Simulation summary

Within SOGGA, Pb2HfNbO6 in R3m is found to have a volume of 13.5 Å³ per atom.

Ni2MgSb in Fm-3m was studied in DFT (LDA), where its density of states within about 0.2 eV of the Fermi level equals 0.393 states/eV per atom and its mean Fermi velocity equals 6.617 10⁵ m/s.

Within DFT (LDA), Tl₄H₂SeSBr₂ in #6 is found to have a hole mass (harmonic mean over directions) of 0.350 m_e.

Ti₃NiPd₂Ge₃ in #38 was studied in DFT-PBEsol, where its lowest optical phonon at the zone centre (negative if imaginary) equals 88.63 cm⁻¹.

Within DFT-r2SCAN, W₃SiGe₅ in #5 (+1.8% shear, axes [001] and [010]) is found to have a lowest optical phonon at the zone centre (negative if imaginary) of 117.3 cm⁻¹.

Within DFT-r2SCAN, SrCo2P2 in P3221 (on the lattice of SrIr2P2) (remark: without LO-TO splitting) is found to have a top optical phonon of 341 cm⁻¹.

Within DFT-PBEsol, WRu₂VC₄ in #25 is found to have an elastic Debye temperature of 719.2 K.

Within PET-OMAD-S (machine-learned potential), Ba₂Ca₆Zn₃Ag in #107 is found to have a shear modulus (Hill average) of 14.18 GPa, a Young's modulus (Hill average) of 35.09 GPa, a highest zone-centre vibration of the computed cell of 176.2 cm⁻¹, an energy of mixing from BaCa3Zn2 and BaCa3Ag2 in the P4mm structure of -0.179 meV/atom, a Poisson's ratio (Hill average) of 0.237 and a longitudinal speed of sound in a polycrystal of 3.395 km/s.

Within DFT-PBEsol, Li₂ThBr₂I₄ in #12 is found to have a static permittivity of 8.2.

Within PET-MAD-S 1.6 (machine-learned potential), Ba₄Mg₄CuAg₃ in #107 is found to have an elastic Debye temperature of 158.5 K.

Hf₂ZrTiO₈ in #35 ((001) in-plane biaxial strain of +1.2%) was studied in HSEsol, where its calculated band gap equals 4.31 eV.

MgCdC2N4 in R-3m (1 + 1 superlattice) was studied in MS2, where its mean electron mass equals 0.64 electron masses.

Within DFT-r2SCAN, YLaAl₂Si₂ in #164 is found to have a resistivity at 300 K of 25.2 μΩ cm.

Within DFT-HSE06, K₂SrMgBi₂ in #115 is found to have a calculated smallest direct gap of 1.007 eV.

Within optB88-vdW, Ga₇N₃Sb₂As₂ in #1 (remark: doubtful: it includes the strain energy of another functional's geometry) is found to have an energy of formation of -0.12 eV per atom.

Sc2PdAu in P4/mmm was studied in rMS-RPBEl, where its volume equals 18.9 Å³ per atom.

orthorhombic CrB was studied in DFT-r2SCAN, where its bulk modulus equals 325 GPa. Experiment gives CrB (Cmcm) a bulk modulus of 269 GPa (powder, X-ray diffraction under hydrostatic compression).

Within DFT-PBEsol, Sb₂SO₆ in #15 ((010) in-plane biaxial strain of -2.25%) is found to have a calculated band gap of 2.69 eV.

ordered MoSe₁.₇₅S₀.₂₅ in #8 (at the lattice parameters of Zr₄Se₇S) was studied in rVV10, where its density of states within about 0.4 eV of the Fermi level equals 0.808 states/eV per atom, its spin polarisation near the Fermi level equals 3.43 % and its largest spin moment on one atom equals 0.214 μB.

Within DFT (LDA), NaPtPS4 in I4/mcm is found to have a volume of 21.0 Å³ per atom.

Within DFT-PBEsol, K₅H₄F in #166 (+2.4% shear, axes [0001] and [112̄0]) is found to have a calculated band gap of 3.28 eV.

Within SevenNet-0 (machine-learned potential), Fe₂BiSbO₈ in #71 (uniaxial strain ∥ [100]: +1.6%) (remark: without LO-TO splitting) is found to have a top optical phonon of 648 cm⁻¹.

Within DFT (LDA), MoCu₂Al in #10 is found to have a density of states within about 0.2 eV of the Fermi level of 0.494 states/eV per atom and a mean Fermi velocity of 3.679 10⁵ m/s.

Within DFT-r2SCAN, LaPdZnGe₂ in #119 (remark: without LO-TO splitting) is found to have a top optical phonon of 229 cm⁻¹.